Calculated properties

Li3CuI4 (space group Amm2) by r2SCAN → ΔH_f -1.20 eV per atom
CaPbAl2O5 (space group Cm) by PBEsol+D3 → electron effective mass m* 0.43 m_0
MgNiC2O6 (space group R-3) by r2SCAN (remark: doubtful) → directionally averaged hole effective mass (harmonic mean) 2.880 m_0
CrHfPt6 (space group P4/mmm) by LDA → volume 14.9 Å³ per atom
Mo2Al3 (space group I4/mmm) by PBEsol (remark: doubtful) → density of states N(E) averaged over approximately E_F ± 0.2 eV 0.525 states/eV per atom
C7H5NO5 (space group P-1), +0.75% biaxial strain in the (001) plane by r²SCANh → theoretical minimum direct band gap 3.506 eV
YZnSbO (space group P4/nmm) by HSE06 → theoretical VBM–CBM gap 0.77 eV
Ta3Nb2VAs3P3 (space group C2) by PBEsol → volume 16.0 Å³ per atom
Mg2Sc6O (space group Fm-3m), at 3 GPa by WC → density of states N(E) averaged over approximately E_F ± 0.2 eV 1.065 states/eV per atom
Mn3Co4Ga (space group P4/mmm) by r2SCAN → net magnetic moment μ 1.61 μ_B/atom
Zn3Hg3Se5Te (space group P3m1) by Stillinger-Weber (force field) → lowest optical phonon frequency at Γ (imaginary shown as negative) 23.39 1/cm
C15H10O2 (space group P-1), at 1 GPa by r²SCAN+D3(BJ) → lowest optical phonon frequency at Γ (imaginary shown as negative) 40.53 1/cm
ZrAgPb (space group I4/mmm) by OFR2 (remark: doubtful: it includes the strain energy of another functional's geometry) → ΔH_f -0.13 eV per atom
MoNi3Cu4 (space group P-4m2) by LDA → ΔH_f 0.13 eV per atom
yttrium heptatantalate (YTa7O19) (space group P-6c2) by CAM-B3LYP → theoretical VBM–CBM gap 7.92 eV
C6HF2N3O6 (space group C2), at 1.5 GPa by GW (G₀W₀@r²SCAN) → theoretical minimum direct band gap 5.884 eV
gray arsenic (space group R-3m), +1% uniaxial strain along [1-100] by rVV10 → strain energy 0.604 meV atom⁻¹, uniaxial tensile stress (negative in compression) 0.836 GPa
TiRe2S4Se2 (space group P3m1) by rev-vdW-DF2 → volume 19.9 Å³ per atom
CaAuIn (space group Pnma), at 4 GPa by r2SCAN → unit-cell edge length a 7.201 angstrom, unit cell dimension b 4.551 angstrom, unit-cell parameter c 8.305 angstrom, volumetric mass density 8.586 g/cc, mean NN distance 2.856 angstrom, minimum first-shell coordination distance d_min of In 2.748 angstrom [observed: CaAuIn (Pnma): a = 7.382, b = 4.594, c = 8.394 Å (diffraction, on the paper's own axes)]
SnTiBr6 (space group C2/m) by HSE06+D3 → volumetric mass density 4.176 g/cc, mean NN distance 2.554 angstrom, unit-cell edge length a 6.818 angstrom, unit cell dimension b 11.68 angstrom, unit-cell parameter c 6.736 angstrom, cell angle beta (conventional cell) 106.7 deg
In2Ga3As5 (space group Imm2), +1% biaxial strain in the (001) plane by GW (G₀W₀@HSE06) → theoretical VBM–CBM gap 0.91 eV [observed: Ga0.6In0.4As (alloy, F-43m): band gap 0.9 eV (polycrystal, direct, n-type, extrapolated to 0 K, optical absorption)]
AlB6As7 (space group R3) by r2SCAN → Debye temperature Θ_D from the average sound velocity 628.9 K
RbLi2YCl6 (space group R-3) by HSE06 (remark: doubtful: it includes the strain energy of another functional's geometry) → ΔH_f -2.21 eV per atom
Mn2Ga5 (space group P4/mbm), at 6 GPa by PBEsol → volume 13.7 Å³ per atom [observed: Mn2Ga5 (P4/mbm) at ambient pressure: volume 15.19 Å³/atom (293 K, diffraction)]
C7H5P (space group Pc) by evGW0@r²SCAN → theoretical VBM–CBM gap 5.36 eV
Li5MnPt6 (space group Immm) by PBEsol (remark: not the ground state; without LO-TO splitting) → highest optical phonon frequency at Γ 445 1/cm
InAl3STe5 (space group Cm), at 3 GPa by HSE06 → theoretical VBM–CBM gap 1.11 eV
Y2ZnMnO6 (space group C2/m), spins alternating (001) planes by HSE06 → maximum site-projected spin moment 2.927 μB
TaCrSi3C5 (space group P3m1) by r2SCAN → volume 11.3 Å³ per atom
Ta3Co5 (space group Cmmm) by PBEsol → ΔH_f -0.20 eV per atom
OsNi6Cu (space group P4/mmm) by HSE12 → density of states N(E) averaged over approximately E_F ± 0.2 eV 0.498 states/eV per atom
CsKCa2As2 (space group P4mm) by MVS → strong optical absorption onset E_onset at 10 μm⁻¹ 2.908 eV, 589 nm reflectivity 19.14 %, real refractive index (589 nm) 2.555, imaginary part of the refractive index at 589 nm 0.000, real refractive index (193 nm) 0.932, imaginary part of the refractive index at 193 nm 1.331